{"compound": "TiSnSe₄(110)", "space_group": "#74", "system": "8.0-Å-thick slab", "method": "DFT-PBE", "calculated smallest direct gap [eV]": 0.260}
{"compound": "GaAlO₃(11-20)", "space_group": "#148", "system": "7.3-Å-thick slab", "experimental value": "GaAlO3 (alloy, R-3c): band gap = 6.45 eV (film, XPS energy-loss onset)", "method": "HSE06@PBE", "calculated smallest direct gap [eV]": 4.071}
{"compound": "In3Se2S", "space_group": "Cm", "system": "sheet, 2 layers", "method": "HSE06@PBE", "calculated VBM–CBM gap [eV]": 1.8}
{"compound": "Ga2TeSe", "space_group": "P63mc", "method": "PET-MAD-S 1.6+D3(BJ) (machine-learned potential)", "bulk modulus B_0 [GPa]": 29}